At the r2SCAN+D3 level, hexagonal close-packed thallium shows a volume per atom of 29.3 Å³/atom. When it is measured, the volume is 28.57 Å³/atom (297 K, diffraction).

According to r²SCAN, MgFe2O4 [Imma] has a bulk modulus of 184 GPa. When MgFe2O4 (spinel, Fd-3m) is measured, the bulk modulus is 170.5 GPa (300 K, powder XRD equation of state).

According to r2SCANh, orthorhombic Li2Mo2O5(SeO3)2 [Pmn2_1] has a calculated minimum vertical gap between the valence and conduction bands of 3.54 eV.

According to BEEF-vdW, orthorhombic calcium magnesium silicide (CaMgSi) [Pnma] has a lattice parameter a of 7.472 Å, a unit-cell edge length b of 4.436 Å and a cell parameter along the c axis of 8.318 Å. Experiment gives it a = 7.441, b = 4.41, c = 8.292 Å (100 K, diffraction, on the paper's own axes).

At the HSE level, SrCu2O2 [I41/amd] (on the r2SCAN structure) shows a calculated E_g of 3.17 eV. Experiment gives it a band gap of 3.2 eV (p-type).

At the HSE level, hexagonal Mn5Si3 [P6_3/mcm] shows a lattice parameter a of 7.153 Å and a cell parameter along the c axis of 4.954 Å. Experiment gives it a = 6.898, c = 4.802 Å (hexagonal D8_8).

At the optB86b-vdW level, trigonal CaMg2Bi2 [P-3m1] shows a lattice parameter a of 4.748 Å and a cell parameter along the c axis of 7.624 Å. Measurements on it find a = 4.73, c = 7.68 Å (Al2CaSi2 type, X-ray diffraction).

At the r2SCAN+D3 level, NbIr [P4/mmm] shows a lattice parameter a of 2.848 Å and a cell parameter along the c axis of 3.855 Å. Experimentally, it has a = 2.848, c = 3.863 Å (diffraction).

According to PBE0, layered LiVO2 has a volume per atom of 8.9 Å³/atom.

According to B3LYP, defect stannite HgIn2Te4 has an elastic stiffness coefficient c33 of 30.9 GPa, an elastic stiffness coefficient c44 of 15.1 GPa and an elastic stiffness coefficient c66 of 22.2 GPa. When it is measured, the C33 is 44.7 GPa (defect stannite, single crystal, 77 K, ultrasonic), the C44 is 21.4 GPa (defect stannite, single crystal, ultrasonic pulse superposition) and the C66 is 24.1 GPa (defect stannite, single crystal, ultrasonic pulse superposition).

At the r²SCAN level, alpha-lithium nitride shows a lattice parameter a of 3.623 Å and a cell parameter along the c axis of 3.876 Å. When Li3N (P6/mmm) is measured, a = 3.665, c = 3.889 Å.

At the r2SCAN+D3 level, hexagonal close-packed osmium shows an orientation-averaged shear modulus G of 288 GPa, an E (polycrystalline average) of 710 GPa, an isotropic Poisson ratio ν of 0.231, an elastic stiffness coefficient c11 of 808 GPa, an elastic stiffness coefficient c12 of 245 GPa and an elastic stiffness coefficient c13 of 238 GPa. Experimentally, Os (P63/mmc) has a shear modulus of 275.2 GPa (single crystal, Hill average of measured single-crystal constants), a Young's modulus of 620 GPa (hexagonal, 298 K), a Poisson's ratio of 0.24 (293 K), a C11 of 749.5 GPa (single crystal, 300 K), a C12 of 229.9 GPa (single crystal, 300 K) and a C13 of 217.8 GPa (single crystal, 300 K).

According to r²SCAN, cubic Tl3TaS4 [I-43m] has a cohesive energy per atom of 4.07 eV atom⁻¹.

According to PBE+D3, tetragonal Li2PbGeS4 [I-42m] has a volume per atom of 20.2 Å³/atom.

According to BEEF-vdW, PbO-type iron telluride has a volume per atom of 24.6 Å³/atom. Experimentally, FeTe (P63/mmc) has a volume of 17.67 Å³/atom (diffraction).

At the GGA-PBE level, chalcopyrite lithium indium telluride shows an enthalpy of formation of -0.64 eV atom⁻¹.